Computed values

Measurements on PbTiO3 (P4mm) at ambient pressure find a C44 of 65.1 GPa (Brillouin scattering). Measurements on PbTiO3 (perovskite, P4mm) at ambient pressure find a Poisson's ratio of 0.2 (ceramic, approximate). Measurements on PbTiO3 (P4mm) at ambient pressure find a Debye temperature of 337 K (polycrystal, calorimetric, specific heat). Within PET-OMAD-S (machine-learned potential), tetragonal PbTiO3 (P4mm) (at 20 GPa) is found to have a c$_{44}$ of 105.6 GPa, a Poisson's ratio (Hill) of 0.311, a longitudinal acoustic velocity (polycrystalline average) of 6.614 km/s, a transverse wave speed c$_{T}$ in a polycrystalline solid of 3.462 km/s and a Debye temperature (elastic) of 518.4 K.